CsC2NS2O4F6 (C2/c): calculated and measured properties

Volume: calculated: HSE06+D3 16.55 Å³/atom | lab: 16.60 Å³/atom (diffraction)